DFT results

Compound & Symmetry & System & measured & Method & Remark & Average volume per atom [A^3/atom] \\
\hline
monoclinic C$_{10}$H$_{8}$N$_{2}$ & P2$_{1}$/c & uniaxially strained by +3% along [001] & unstrained C10H8N2 (P21/c): volume 10.67 Å³/atom (100 K, diffraction) & r2SCAN+D3(BJ) & - & 10.2 \\
orthorhombic Bi$_{2}$TeO$_{6}$ & Cmce & - & - & DFT-r2SCAN & - & 13.4 \\
rhombohedral CuMoF$_{6}$ & R$\bar{3}$ & - & - & PET-OMat-S (machine-learned potential) & - & 13.9 \\
monoclinic C$_{14}$H$_{12}$F$_{4}$Br$_{2}$N$_{2}$ & P2$_{1}$/c & - & - & rVV10 & doubtful: two programs disagree under rVV10 & 10.9 \\
trigonal HfNbSnS$_{6}$ & P$\bar{3}$1c & - & - & rev-vdW-DF2 & - & 21.9 \\
trigonal Pt$_{2}$S$_{3}$Te & P3m1 & - & - & r2SCAN+D3(BJ) & - & 20.0 \\
cubic Ti$_{3}$NbAl$_{12}$ & Im$\bar{3}$m & - & - & rev-vdW-DF2 & - & 15.7 \\
WRu3CoSi5 & P4mm & -2.4% biaxial strain in the (001) plane & - & r2SCAN+rVV10 & - & 11.9 \\
Sc2Cu2Al2InSn & Cmmm & +0.75% biaxial strain in the (100) plane & - & DFT-r2SCAN & - & 17.9 \\
tetragonal Tl$_{2}$GeI$_{4}$ & I4/mmm & - & - & PET-OMAD-S (machine-learned potential) & - & 39.4 \\
tetragonal Ti$_{2}$Al$_{2}$WRu$_{3}$ & P4mm & - & - & DFT-r2SCAN & - & 14.3 \\
tetragonal SrAu$_{5}$Zn & I$\bar{4}$m2 & P = 10 GPa & - & DFT-r2SCAN & - & 18.2 \\